Simulation summary

Calculations on the (10-10) surface of wurtzite AlAs (space group P63mc) (6.9 Å film) with DFT (PBEsol) yield a CBM depth below vacuum of 3.91 eV. In the lab, AlAs (zincblende, F-43m) shows an electron affinity of 3.5 eV (298 K). With HSE06@PBE, we obtain for the (001) surface of rock-salt RbF (space group Fm-3m) (14.0 Å film) a CBM depth below vacuum of 0.65 eV. Calculations on a two-dimensional structure of BiSbSc2Se2Te4 with DFT (PBEsol) yield a CBM depth below vacuum of 4.79 eV. With HSE06@PBE, we obtain for the Cs2I6Pt(111) surface (space group Fm-3m, cubic) (13.0 Å thick film) a CBM depth below vacuum of 4.49 eV. Calculations on a (100)-cut slab of In3ScTe4 (~8 Å thick, outermost Te replaced by S) with DFT (PBE) yield a CBM depth below vacuum of 4.71 eV. With PBE+D3(BJ), we obtain for a sheet of HfSSe (space group P2/m) (1 layer) a CBM depth below vacuum of 5.14 eV. With PBE0@PBE, we obtain for the HfO4Si(010) surface (space group Cmmm, orthorhombic) (13.0 Å thick film) a CBM depth below vacuum of 4.78 eV. With HSEsol, we obtain for a (100)-cut slab of In2NP (~8 Å thick, indexed on the ordered crystal's axes) a CBM depth below vacuum of 4.28 eV. With SCAN, we obtain for the (110) surface of AlSb (space group F-43m) (8.8 Å film) a CBM depth below vacuum of 4.13 eV. Experiment gives it an electron affinity of 3.65 eV (single crystal, (110) face, photoelectric threshold minus gap). With DFT (PBE), we obtain for the O4TaTi(010) surface (space group Cmmm, orthorhombic) (3.4 Å thick film) a CBM depth below vacuum of 5.27 eV. Calculations on a two-dimensional structure of Hf2S6Zr (space group P-31m, trigonal) (4L) with DFT (PBE) yield a CBM depth below vacuum of 5.34 eV. With HSE06@PBE, we obtain for the (010) surface of SnGe2SeTe2 (space group Cm) (8.3 Å film) a CBM depth below vacuum of 3.88 eV. Calculations on the (11-20) surface of InGaTe2 (space group R-3m) (4.2 Å film) with DFT (PBEsol) yield a CBM depth below vacuum of 4.80 eV. With DFT (r2SCAN), we obtain for the ilmenite CdO3Ti(10-11) surface (8.7 Å thick film) a CBM depth below vacuum of 3.20 eV. With DFT (PBEsol), we obtain for the (0001) surface of hexagonal LaCl3 (space group P63/m) (8.6 Å film) a CBM depth below vacuum of 3.06 eV. Calculations on the Lu2O3(0001) surface (space group P-3m1, trigonal) (5.6 Å thick film) with DFT (r2SCAN) yield a CBM depth below vacuum of 2.56 eV. Experimentally, Lu2O3 (Ia-3) has an electron affinity of 2 eV. Calculations on a two-dimensional structure of InSe (space group R3m, rhombohedral) (1-layer) with r2SCAN+rVV10 yield a CBM depth below vacuum of 4.23 eV. Experimentally, InSe (layered, R3m) has an electron affinity of 4.45 eV (few layers). Calculations on the MgPbS2(010) surface (space group Pmmn, orthorhombic) (11.4 Å thick film) with HSE06@PBE yield a CBM depth below vacuum of 2.82 eV. With DFT (PBEsol), we obtain for the (11-20) surface of ZrSiC2 (space group R3m) (6.6 Å film) a CBM depth below vacuum of 2.64 eV. Calculations on the Ge2NOP(010) surface (space group Cc, monoclinic) (9.3 Å thick film) with AM05 yield a CBM depth below vacuum of 4.23 eV. With LAK, we obtain for the (010) surface of Al3NPAs (space group Imm2) (7.4 Å film) a CBM depth below vacuum of 3.72 eV. With HSE06@PBE, we obtain for the ordered Ga0.6Al0.4As(010) surface (space group Cm, monoclinic) (8.1 Å thick film) a CBM depth below vacuum of 3.82 eV. Calculations on a two-dimensional structure of ordered GaTe0.5Se0.5 (space group P-3m1, trigonal) (1-layer) with PBE+D3 (remark: doubtful) yield a CBM depth below vacuum of 4.17 eV. With HSE06@PBE, we obtain for the zinc-blende AsGa(110) surface (16.1 Å thick film) a CBM depth below vacuum of 3.77 eV. In the lab, it shows an electron affinity of 4.07 eV (single crystal, (110) face, photoelectric threshold minus gap). With DFT (PBE), we obtain for the Al2As3Ga(010) surface (space group Imm2, orthorhombic) (18.3 Å thick film) a CBM depth below vacuum of 4.16 eV. Calculations on the (110) surface of orthorhombic tridymite (SiO2) (space group C2221) (4.4 Å film) with WC yield a CBM depth below vacuum of 2.28 eV. Measurements on SiO2 (amorphous) find an electron affinity of 0.9 eV (298 K). Calculations on the (11-20) surface of Cu2InAlO4 (space group P-3m1) (7.7 Å film) with PBE+D3 yield a CBM depth below vacuum of 4.19 eV. With DFT (PBEsol), we obtain for the AlBN2(11-20) surface (space group P3m1, trigonal) (7.1 Å thick film) a CBM depth below vacuum of 2.54 eV. With PBE+D3(BJ), we obtain for a (0001)-oriented surface of hexagonal diamond (C) (10.4 Å thick hydrogen-passivated film) a CBM depth below vacuum of 0.86 eV. Calculations on the (11-20) surface of InGaAs2 (space group P3m1) (4.2 Å film) with DFT (PBE) yield a CBM depth below vacuum of 3.64 eV. With DFT (PBEsol), we obtain for the BaO4SrTi(100) surface (space group I4mm, tetragonal) (7.9 Å thick film) a CBM depth below vacuum of 1.42 eV. With HSE06@PBE, we obtain for a two-dimensional structure of FH3O (space group Pnma, orthorhombic) (1-layer) a CBM depth below vacuum of 1.42 eV.